First-principles data

orthorhombic Ca2GeO4 (Pbam), cell parameters taken from Ca2SnO4 by AM05 → calculated minimum direct band gap 2.465 eV
NaHClBr (Cm) by HISS+SOC → calculated minimum direct band gap 6.275 eV
tetragonal Ba2PtH4 (I4/mmm), cell parameters taken from Sr2PtH4 by B3PW91 → calculated minimum direct band gap 3.067 eV
triclinic AlSeH (P1) by HISS → calculated minimum direct band gap 3.918 eV
tetragonal RbLiWO4 (I-4) by HSE → calculated minimum direct band gap 6.368 eV
cubic Sn5Si3 (P-43m) by GW (G0W0@HSE06) → calculated minimum direct band gap 0.434 eV
GaAs, +2.25% [001]/[110] shear strain by AM05 → calculated minimum direct band gap 0.281 eV [experiment: unstrained GaAs (zincblende, F-43m): band gap = 1.42 eV (297 K, earlier measurement quoted from literature)]
tetragonal LaCu2BiO2Se2 (P4mm), biaxially strained by +1.5% in the (100) plane by HSE → calculated minimum direct band gap 0.907 eV, E_strained − E_unstrained 3.580 meV/atom, avg. in-plane stress (+ = tension) 2.108 GPa
M-fergusonite LuNbO4 by r²SCAN → calculated minimum direct band gap 4.180 eV
hexagonal MoSi2, biaxially strained by -1.2% in the (10-10) plane by B1WC → calculated minimum direct band gap 1.218 eV
orthorhombic FrCs3Cl4 (Cmmm) by HSEsol → calculated minimum direct band gap 5.918 eV, isotropic shear modulus μ (Hill approximation) 6.64 GPa, VRH Young's modulus 17.33 GPa, νH 0.305, longitudinal sound speed in the polycrystalline material 2.500 km s⁻¹, isotropic aggregate VS 1.324 km s⁻¹
CaZrPbO5 (P-1), +2.4% uniaxial strain along [100] by HSE → calculated minimum direct band gap 3.058 eV
delafossite CuInO2, +3.6% [0001]/[1-100] shear strain by HSE → calculated minimum direct band gap 2.645 eV, E_strained − E_unstrained 1.059 meV/atom, shear stress component 0.686 GPa
tetragonal MgZn4O5 (I4/mmm) by DD-RSH-CAM → calculated minimum direct band gap 5.388 eV [experiment: Zn0.8Mg0.2O (alloy, Fm-3m): smallest direct gap = 4.73 eV (film, abstract says band gap)]
trigonal AlGeP (P3m1), cell parameters taken from AlSiP by HSE → calculated minimum direct band gap 2.010 eV
monoclinic Cd2Sn3O8 (C2/m), at a pressure of 6 GPa by r2SCAN0 → calculated minimum direct band gap 4.432 eV